Simulation summary

Hf4SrN6 (space group C2/m) by DFT-r2SCAN → computed band gap 0.5 eV
VNi2Ir (space group P4/mmm), (212) surface, no spin by DFT-PBEsol → E_vac − E_F 4.8 eV
ZnPr2 (space group I4/mmm) by DFT-r2SCAN → formation energy -0.2 eV/atom
PbSr3I8 (space group P-1) by DFT-r2SCAN → cell volume per atom 42 Å³ per atom
PbAs2O6 (space group P-31m) by DFT-r2SCAN → formation energy -1.4 eV/atom
Cr2Mg28AgCaO32 (space group Fmm2) by DFT-HSE06 → density ρ 3.88 g cm⁻³, decomposition energy ΔE_d (compound minus competing phases) 94 meV/atom
CuZr2Mg(001) surface (space group P4/mmm) by DFT-r2SCAN → specific surface energy 1.2 J m-2
Th31Ba (space group Pm-3m) by DFT-r2SCAN → cell volume per atom 32 Å³ per atom
sodium zinc phosphate(021) surface (space group P21/c) by r2SCAN+rVV10 → specific surface energy 0.6 J m-2
InZn3AgS5(401) surface (space group C2221) by r2SCAN+rVV10 (remark: perhaps lowered by a distortion) → specific surface energy 0.7 J m-2
TiPb3O5 (space group P4mm) by derived from HSE06, and from the study of self-trapping (r2SCAN+rVV10, with the carrier's self-interaction removed), with any spin-orbit correction → computed band gap (including any spin-orbit correction) minus the self-trapped electron level depth 1.09 eV
Ga4Ti3Hf2 (space group Cmcm) by DFT-r2SCAN → cell volume per atom 17 Å³ per atom
GaNa3S3 (space group P21/c) by DFT-r2SCAN → cell volume per atom 22 Å³ per atom
M'-terbium tantalate by DFT-r2SCAN → bulk modulus 165 GPa
Cu2HgSiSe3S (space group Pmn21) by DFT-r2SCAN → formation energy -0.4 eV/atom
CNSOF5 (space group P-1) by r2SCAN+rVV10 → computed band gap 5.1 eV
Cu2HgSnTe4 (space group I-42m), interstitial H by r2SCAN, against HSE06's band edges → formation energy of interstitial H⁺ with the Fermi level at the valence band maximum 1.32 eV
TiAlFeO5 (space group Cmc21) by r2SCAN+U → bulk modulus 201 GPa
Co23Zr6 (space group Fm-3m) by DFT-r2SCAN → cell volume per atom 13 Å³ per atom [experiment: volume = 13.17 Å³/atom (diffraction)]
Gd2Ni3Si (space group P63/mmc), (10-12) surface by DFT-r2SCAN → E_vac − E_F 2.6 eV
InCo5Ca24O36 (space group P-3) by r2SCAN+U → formation energy -2.7 eV/atom
SbSiTe3(0001) surface (space group R-3) by HSE06, as a correction to r2SCAN+rVV10 → ionization potential from the HSE06 hybrid functional 4.37 eV, depth of the HSE06 conduction band edge below the vacuum level at the most stable surface 3.66 eV
rock-salt chromium nitride by DFT-r2SCAN → density ρ 6.17 g cm⁻³, decomposition energy ΔE_d (compound minus competing phases) -315 meV/atom, cohesive energy of the solid 5.00 eV/atom [experiment: density = 6.14 g/cm³ (cubic, theoretical), cohesive energy = 5.14 eV per atom (NaCl type)]
Ti4LiO8(010) surface (space group Cm) by DFT-r2SCAN → specific surface energy 0.8 J m-2
VLiSiO4 (space group Cmcm) by r2SCAN+U → rigidity modulus 83 GPa, Young modulus 211 GPa
Pt7B3 (space group P63mc) by DFT-r2SCAN → net magnetic moment μ 0.0 μB per atom
Hf4C3O (space group Cmmm) by r2SCAN+rVV10 → bulk modulus 246 GPa
Pt4Co3 (space group I4/mmm) by DFT-r2SCAN → density ρ 16.78 g cm⁻³, decomposition energy ΔE_d (compound minus competing phases) 40 meV/atom, cohesive energy of the solid 5.38 eV/atom, electronic density of states at the Fermi level N(E_F) 0.77 per eV per atom
La3AlGe (space group Pmc21) by DFT-r2SCAN → density ρ 5.69 g cm⁻³, decomposition energy ΔE_d (compound minus competing phases) 45 meV/atom, cohesive energy of the solid 4.46 eV/atom, electronic density of states at the Fermi level N(E_F) 0.38 per eV per atom
Ba2Ti11O24 (space group P-1), (11-1) surface by DFT-r2SCAN → specific surface energy 0.7 J m-2
Ti4ZrN6 (space group Cmcm), helium interstitial defect (He_i) by DFT-r2SCAN → binding energy of a single interstitial He atom -3.46 eV, partial atomic volume of a single added He atom 5.5 Å3, He-induced change in net cell magnetic moment (one atom added) 0.00 μB
Ru3NpY2 (space group P63/mmc) by DFT-r2SCAN → density ρ 10.28 g cm⁻³, decomposition energy ΔE_d (compound minus competing phases) -54 meV/atom, cohesive energy of the solid 5.71 eV/atom, electronic density of states at the Fermi level N(E_F) 0.47 per eV per atom